First-principles data

SrSnZr2O6 [P4/mmm], at a pressure of 4 GPa | HSE06@PBE | computed energy band gap 4.2 eV
AlSbO4 [P3121] | HSE06@PBE | computed energy band gap 4.4 eV
CsGaS2-mC16 [C2/c], +2.4% biaxial strain in the (001) plane, other dimensions held | HSE06@PBE | computed energy band gap 3.9 eV
SnHfSi2O8 [Cm] | DFT (LDA) | computed energy band gap 3.0 eV
MgLaLuO4 [I4mm] | DFT-PBE | computed energy band gap 2.9 eV
VSnS4 [P2/m], +1.5% equibiaxial strain in (100), other strain components zero | PBE+D3(BJ) (remark: not the ground state) | computed energy band gap 0.0 eV
ordered Hg0.5Zn0.5SnO3 [R3], (0001) biaxial strain, ε = -1.2% | optB88-vdW | computed energy band gap 0.6 eV
Cs2PdI6 [I4/mmm], (001) biaxial strain, ε = -1% | HSE06@PBE | computed energy band gap 0.8 eV
MoSSe, nanosheet | DFT-PBE | computed energy band gap 1.5 eV
double perovskite Ba2ScNbO6 [Fm-3m] | DFT-r2SCAN | computed energy band gap 3.1 eV
HfPtTi [Pnma], at a pressure of 10 GPa | DFT (LDA) | computed energy band gap 0.0 eV
rock salt SrSe [Fm-3m], at a pressure of 2 GPa | GW (G0W0 from PBE) | computed energy band gap 3.5 eV; vs measured: SrSe (Fm-3m) at ambient pressure: band gap 3.81 eV (single crystal, optical spectra)
In2GaAlO6 [R3], +1.6% biaxial strain in the (0001) plane, other dimensions held | DFT-PBE | computed energy band gap 1.6 eV
HfSi3O8 [P3m1] | DFT (LDA) | computed energy band gap 4.4 eV
vacancy-ordered double perovskite Cs2TeCl6, at a pressure of 2 GPa | r2SCANh | computed energy band gap 3.2 eV; vs measured: Cs2TeCl6 (Fm-3m) at ambient pressure: optical gap 3.15 eV (powder, 300 K, UV-vis absorption)
Ga2BP3 [Imm2], at 20 GPa | PBE0@PBE | computed energy band gap 1.8 eV
CsCl-type RbI [Pm-3m], at a pressure of 1 GPa | GW (G0W0 from PBE) | computed energy band gap 5.4 eV; vs measured: RbI (Fm-3m) at ambient pressure: band gap 6.24 eV (from Wannier series limit, n=1 and 2 lines, optical exciton series)
SnTeO4 [Cmmm], at 5 GPa | DFT (LDA) | computed energy band gap 0.6 eV
KSrZrNbO6 [F-43m] | LAK | computed energy band gap 2.9 eV
Ge2Si [I-4m2], +1% biaxial strain in the (110) plane | GLLB-SC | computed energy band gap 0.7 eV
ordered ZnSn0.5Ge0.5O3 [R3] | mBJ | computed energy band gap 2.9 eV
Ge2ScSbTe5 [Cm] | DFT-r2SCAN | computed energy band gap 0.4 eV
Sc7InN8 [C2/m], -0.5% biaxial strain in the (010) plane | DFT-PBEsol | computed energy band gap 0.3 eV
ordered MgGe0.5Sn0.5O3 [R3] | mBJ | computed energy band gap 5.1 eV